We ran PBEsol+D3(BJ) on Bi₂CaHg₂Na₂ (R3̄m, rhombohedral) (+2% biaxial strain in the (0001) plane) and found that its N(E) within ~0.2 eV of EF is 0.337 states/eV per atom. When FePtSe4 (P21/c) (on the lattice of FeNiSe4) is calculated with PET-OMat-S (machine-learned potential), the K0 is 158 GPa. When Re₃TaTi (Fmm2, orthorhombic) (at 10 GPa) is calculated with DFT (r2SCAN), the maximum first-shell bond length around tantalum is 2.717 Å and the volume strain εV is -3.156 %. When SiC (silicon carbide) (P3m1, trigonal) (+2% biaxial strain in the (11-20) plane) is calculated with GFN1-xTB (tight binding), the V/N is 11.6 Å³/atom. In the lab, unstrained SiC (R3m) shows a volume of 10.35 Å³/atom (diffraction). We ran DFT (LDA) on CdMn₃Ge₂ (P6/mmm, hexagonal) and found that its K0 is 107 GPa. When HfLaP₂ (R3̄m, rhombohedral) is calculated with AM05, the E_form is -1.45 eV per atom. We ran hybrid DFT (HSE06) on AgInSe₂ (silver indium selenide) (P4₂/m, tetragonal) (+1% uniaxial strain along [100]) and found that its calculated smallest direct gap is 3.556 eV, its harmonic mean of the directional hole effective masses is 1.049 mₑ, its strain energy Es is 0.052 meV per atom and its σ_uniaxial (tensile > 0) is 0.062 GPa. Measurements on unstrained AgInSe2 (I-42d) find a band gap of 1.22 eV (single crystal, 295 K, optical absorption edge). We ran DFT (r2SCAN) on V₅Ge (Cmmm, orthorhombic) (+0.75% biaxial strain in the (100) plane) and found that its V/N is 13.4 Å³/atom.